First-principles data

the yttrium copper oxide Y₃CuO (No. 63) (ISPIN = 1) was studied in r2SCAN, where its volume equals 20 Å³ per atom.
the lanthanum copper oxide LaCu₇O₁₂ (No. 204) was studied in r2SCAN+U, where its volume equals 10 Å³ per atom.
Within r2SCAN, Sc2InAl (Fm-3m) is found to have a volume of 21 Å³ per atom.
ZrSn2Se4 (Pbam) was studied in r2SCANh, where its volume equals 30 Å³ per atom.
the bismuth indium oxide BiInO₄ (No. 65) was studied in r2SCAN+rVV10, where its volume equals 13 Å³ per atom.
Within r2SCAN, K2 Si1 Te4 Zn1 (No. 121) is found to have a volume of 32 Å³ per atom.
Within r2SCAN+U+rVV10, Fe3(PO4)2·8H2O (C2/m) is found to have a volume of 8 Å³ per atom. Experimentally, it has a volume of 8.38 Å³/atom (diffraction).
Within r2SCAN, SrO₂ (strontium peroxide) (No. 139) is found to have a volume of 14 Å³ per atom. Experiment gives it a volume of 13.76 Å³/atom (diffraction).
V3O7 (C2/c) was studied in r2SCAN+U, where its volume equals 12 Å³ per atom.
Within r2SCAN, Ru₃PdGa₄ intermetallic (No. 47) is found to have a volume of 14 Å³ per atom.
Within r2SCAN+rVV10, Mg2ZnTe3 (Cc) is found to have a volume of 32 Å³ per atom.
Mg7SiN6 (Ibam) was studied in r2SCAN, where its volume equals 11 Å³ per atom.
FeCo₁₄Ga intermetallic (No. 65) was studied in r2SCAN, where its volume equals 11 Å³ per atom.
HfOS (hafnium oxysulfide) (No. 198) was studied in r2SCAN, where its volume equals 15 Å³ per atom.
the niobium chromium carbide Nb₂Cr₂C₃ (No. 123) was studied in r2SCAN, where its volume equals 12 Å³ per atom.
Within r2SCAN, the magnesium platinum oxide MgPt₃O₆ (No. 65) is found to have a volume of 11 Å³ per atom.
Within r2SCAN, the niobium vanadium oxide NbV₂O₆ (No. 1) is found to have a volume of 11 Å³ per atom.
CaPbF₆ (calcium hexafluoroplumbate) (No. 225) was studied in r2SCAN, where its volume equals 20 Å³ per atom.
Within HSE06, half-Heusler TiPtSn (F-43m) is found to have a volume of 20 Å³ per atom. Measurements on it find a volume of 19.48 Å³/atom (diffraction).
the sodium ruthenium oxide Na₂RuO₃ (No. 12) was studied in r2SCAN, where its volume equals 11 Å³ per atom. In experiments on Na2RuO3 (C2/c), the volume is 11.30 Å³/atom (diffraction).
In4SeS5 (Pmmn) was studied in r2SCANh, where its volume equals 25 Å³ per atom.
ScMg₂Zn intermetallic (No. 139) was studied in r2SCAN, where its volume equals 20 Å³ per atom.
CaIF (P4/nmm) was studied in r2SCAN, where its volume equals 25 Å³ per atom.
Within r2SCAN, RhSn₂ intermetallic (No. 140) is found to have a volume of 20 Å³ per atom. In experiments on RhSn2 (I4/mcm), the volume is 19.37 Å³/atom (diffraction).
Fe2Co5 (C2/m) was studied in r2SCAN, where its volume equals 11 Å³ per atom.
Within r2SCAN+U, PbCuF6 (P-1) is found to have a volume of 14 Å³ per atom.
the lithium vanadium fluoride Li₂VF₅ (No. 15) was studied in r2SCAN+U, where its volume equals 10 Å³ per atom.
thortveitite (Sc2Si2O7) (C2/m) (no spin) was studied in r2SCAN, where its volume equals 12 Å³ per atom. When Sc2Si2O7 (C2/m) is measured, the volume is 11.47 Å³/atom (diffraction).
Within r2SCAN+U, FeAl2O4 (Imma) is found to have a volume of 10 Å³ per atom. In the lab, FeAl2O4 (Fd-3m) shows a volume of 9.69 Å³/atom (diffraction).
Zr6PtSb2 (P-62m) was studied in r2SCAN, where its volume equals 22 Å³ per atom.
Within r2SCAN, Al1 P1 S1 Zn1 (No. 160) is found to have a volume of 20 Å³ per atom.
Within r2SCAN+rVV10, (HPOCl3)(AsF6) (Pnma) is found to have a volume of 16 Å³ per atom.